compound  symmetry  system  method  result  measured
CaIn2P2  No. 166  at the lattice parameters of SrIn2P2  HSE06  computed minimum direct energy gap 0.830 eV  -
ordered Sn0.375Si0.625  No. 121  -  HSE12  computed minimum direct energy gap 1.329 eV; directionally averaged hole effective mass (harmonic mean) 0.163 m_0  -
4H-SnS2  No. 186  at p = 3 GPa  MVS  computed minimum direct energy gap 2.295 eV  SnS2 (P-3m1) at ambient pressure: smallest direct gap = 2.88 eV (optical measurement)
BaMg2S3  No. 71  -  MS1  computed minimum direct energy gap 2.970 eV  -
rhombohedral LaAlO3  R-3c  +1.5% shear strain between [1-100] and [11-20]  PBEsol  computed minimum direct energy gap 3.723 eV  unstrained LaAlO3 (perovskite, R-3c): band gap = 5.6 eV
Cs2KRbSe2  No. 115  at the lattice parameters of Cs2KRbTe2  HSE03+SOC  computed minimum direct energy gap 2.009 eV  -
Ba2AuInO4  P4/mmm  -  LDA  computed minimum direct energy gap 1.537 eV  -
Ga2Al2PAs3  Pmm2  -  PBEsol  computed minimum direct energy gap 1.185 eV  -
CdZnSn2As4  No. 82  at p = 6 GPa  HSE06  computed minimum direct energy gap 0.874 eV  -
K2AgSb  No. 63  uniaxial [100] strain of -2.25%  LDA  computed minimum direct energy gap 1.204 eV  -
MgCu2GeTe4  I-42m  on the lattice of MgCu2SiTe4  LMBJ  computed minimum direct energy gap 0.632 eV  -
SnSi3  R-3m  +1.5% biaxial strain in the (0001) plane  HSE06  computed minimum direct energy gap 0.736 eV  -